Benchmark for KSrVO4 (P212121)

### Volume
| source | value | notes |
|---|---|---|
| DFT-r2SCAN | 15.41 Å³/atom | calculated |
| PBE+U | 16.2 Å³/atom | calculated |
| r2SCAN+rVV10 | 15.14 Å³/atom | calculated |
| lab | 15.72 Å³/atom | diffraction |